{"formula": "B19 AuTi martensite", "case": "at 10 GPa", "observed": "AuTi (orthorhombic Pmma) at ambient pressure: ordered moment = 0.15 μB (for Ti, neutron diffraction)", "xc": "LDA (VWN)", "remark": "doubtful: the smearing may have much effect on the result", "highest spin moment of any atom [Bohr magnetons]": 0.000}
{"formula": "Hg3AsI3", "sg": "Pm", "xc": "r2SCAN", "bulk modulus [GPa]": 15}
{"formula": "InCr2NbB4", "sg": "Pmmm", "case": "on the lattice of VCr2InB4", "xc": "vdW-DF2", "average DOS within approximately ±0.2 eV of the Fermi level [states/eV per atom]": 0.462}
{"formula": "Ga2CuIr2CrTi2", "sg": "P-4m2", "case": "+1.5% uniaxial strain along [100]", "xc": "SevenNet-l3i5 (machine-learned potential)", "volume per atom [Å3/atom]": 14.0}